| formula | space group | case | functional | remark | volume [A^3/atom] | expt. |
|---|---|---|---|---|---|---|
| PZO | Amm2 | (010) plane strained biaxially by +1.6% | PET-OMat-S (machine-learned potential) | - | 15.3 | unstrained PbZrO3 (Amm2): volume = 14.36 Å³/atom (diffraction) |
| HgZnTe2 (mercury zinc telluride) | P3m1 | - | Stillinger-Weber (force field) | - | 30.9 | - |
| InGaAl2Sb4 | P1 | Cm order with 54% unlike pairs | PET-MAD-S 1.6 (machine-learned potential) | - | 30.7 | - |
| Al2Ga4N3P3 | P3m1 | under 3 GPa | SevenNet-l3i5 (machine-learned potential) | - | 15.3 | - |
| BaTi2SnS6 (barium titanium tin sulfide) | P4/mmm | under 2 GPa | PBE | - | 21.4 | - |
| I-AuBr | I41/amd | -1% biaxial strain in the (110) plane | LDA | doubtful: it relaxed to a cell whose proportions differ from the given one's by over 8% | 24.4 | unstrained AuBr (I41/amd): volume = 27.85 Å³/atom (diffraction) |
| Ca3PbSe (calcium lead selenide) | Pm-3m | under 1 GPa | PET-OMAD-S (machine-learned potential) | - | 31.2 | - |
| Co-Ni-Cu compound CoNiCu | I4mm | [110] axis strained uniaxially by +1% | EAM (force field) | - | 11.3 | - |
| ZrGeSi2O8 | Imm2 | - | rigid-ion Morse (force field) | - | 9.8 | - |
| B4N3As | Pmm2 | (100) plane strained biaxially by +0.5% | MACE-MPA-0 (machine-learned potential) | - | 7.8 | - |
| δ-tungsten mononitride | - | - | r2SCAN | - | 10.2 | volume = 10.23 Å³/atom (diffraction) |
| Hf2ZrVO8 | Cmmm | - | PBEsol | - | 11.8 | - |
| zinc-blende ZnSe | - | - | SCAN | - | 22.4 | volume = 22.55 Å³/atom (diffraction) |
| BaCaTi2O6 (barium calcium titanium oxide) | P4mm | (001) plane strained biaxially by +2% | MACE-MPA-0 (machine-learned potential) | - | 13.0 | - |
| BiNbC2 | P63mc | at 0.5 GPa | LDA | - | 18.3 | - |
| bismuth scandate | P3m1 | - | MACE-MPA-0 (machine-learned potential) | - | 13.7 | BiScO3 (C2): volume = 13.73 Å³/atom (diffraction) |